| Compound | Space group | System | Functional | Remark | Result | experimental value |
|---|---|---|---|---|---|---|
| SnAgGe | F-43m | - | SOGGA | - | volume 22.0 Å³/atom | - |
| GeSn2C3 | P3m1 | - | MACE-MPA-0 (machine-learned potential) | - | second-order elastic constant C44 51.27 GPa; Poisson's ratio (Voigt–Reuss–Hill average) 0.330; Vickers hardness (empirical model) 9.146 GPa; isotropic aggregate VP 6.076 km/s; vt (polycrystal) 3.063 km/s; Debye temperature from elastic wave velocities 416.1 K | - |
| CuBiTe | Pmn21 | - | SevenNet-0 (machine-learned potential) | doubtful: it relaxed to a cell whose proportions differ from the given one's by over 8% | lowest ω_opt(Γ) (< 0 if imaginary) 36.74 1/cm | - |
| Ag4Zn2InGa | Cmmm | uniaxial [001] strain of +0.75% | DFT (PBEsol) | - | volume 16.6 Å³/atom | - |
| Ca2AuMg | P4/mmm | - | MACE-MPA-0 (machine-learned potential) | - | formation energy from the elements -0.39 eV per atom | - |
| MgSe2 | Pnnm | same cell size and shape as MgTe2 | HISS+SOC | without LO-TO splitting | highest phonon wavenumber at q = 0 (without LO–TO splitting) 260 1/cm | - |
| Be2TeS | P2/m | - | r2SCAN+D3(BJ) | - | me* 0.48 m_e | - |
| WTi5C3N3 | P4mm | - | r2SCAN meta-GGA | - | formation energy from the elements -1.30 eV per atom | - |
| tellurium(IV) oxide | C2 | - | DFT (PBEsol) | - | static relative permittivity 22.5 | TeO2 (P41212): static permittivity = 23.4 (single crystal, 298 K) |
| K2MoCl4Br2 | I4/mmm | - | HSE06 hybrid DFT | - | magnetic moment 0.22 Bohr magnetons per atom | - |
| Be2CdZnTe4 | P3m1 | - | DFT (PBEsol) | - | second-order elastic constant C13 28.25 GPa; second-order elastic constant C33 115.9 GPa; second-order elastic constant C44 19.06 GPa; Poisson's ratio (Voigt–Reuss–Hill average) 0.293; isotropic aggregate VP 3.868 km/s; vt (polycrystal) 2.092 km/s | - |
| Co2Sn3Pb | Fmm2 | - | DFT-LDA | without LO-TO splitting | highest phonon wavenumber at q = 0 (without LO–TO splitting) 214 1/cm | - |
| Zn4S3Te | Amm2 | - | r2SCAN meta-GGA | - | mass density 4.641 g cm⁻³; mean nearest-neighbour distance 2.374 Å; lattice constant a 3.949 Å; lattice constant b 7.898 Å; cell length c 11.13 Å; average Zn-site bond length (4 nearest neighbors) 2.419 Å | - |
| calcite calcium carbonate | - | (10-10) in-plane biaxial strain of +2.25% | r2SCAN meta-GGA | - | lowest ω_opt(Γ) (< 0 if imaginary) 98.22 1/cm; lattice thermal conductivity (κxx + κyy + κzz)/3 at room temperature 3.104 W/mK; phonon thermal conductivity κph in the plane normal to c at room temperature 3.106 W/mK; phonon thermal conductivity along the c-axis at room temperature 3.099 W/mK; mean κ_lat of the monoisotopic crystal at room temperature 3.121 W/mK | unstrained CaCO3 (R-3c): thermal conductivity = 0.055 W/(cm K), or 5.5 W/(m K) (single crystal, along c, at 273 or 293 K); unstrained CaCO3 (calcite, R-3c): thermal conductivity = 3.59 W/(m K), thermal conductivity = 4.646 W/(m K) (in the basal plane, 298 K) |
| YbMn2Sb2 | P-3m1 | - | HSE06 hybrid DFT | doubtful | calculated Eg 0.81 eV | band gap = 0.4 eV (single crystal, thermal activation of resistance) |
| Sn4S2SeTe | Cm | - | DFT (PBEsol) | - | volume 26.1 Å³/atom | - |
| Pb5SSe4 | R3m | same cell size and shape as Hg5SSe4 | r2SCAN meta-GGA | - | mean nearest-neighbour distance 2.733 Å; average Pb-site bond length (4 nearest neighbors) 2.756 Å | - |
| ScAlN2 | R3m | (0001) in-plane biaxial strain of +3% | HSE06 hybrid DFT | - | calculated Eg 4.10 eV | - |
| SrCaPt3Zn | R3m | external pressure of 20 GPa | HSE06 hybrid DFT | - | calculated Eg 0.00 eV | - |
| Ga3SbTe2 | P-3m1 | - | PET-OMat-S (machine-learned potential) | - | formation energy from the elements -0.10 eV per atom | - |
| In2BiSbSe4 | P2/m | - | HSE06 hybrid DFT | - | formation energy from the elements -0.33 eV per atom | - |
| W2SnSe3S2Te | Cm | - | rVV10 | - | DOS near EF (about ±0.4 eV) 0.293 states/eV per atom; excess enthalpy over a mechanical mixture of Cm W2SnS5Te and Cm W2SnSe5Te -2.264 meV atom⁻¹ | - |
| Al2PbBr6 | R3 | - | PET-OMat-S+D3(BJ) (machine-learned potential) | - | formation energy from the elements -1.17 eV per atom | - |
| CdZn4SSe4 | R3m | - | HSE06 hybrid DFT | - | calculated Eg 1.86 eV | - |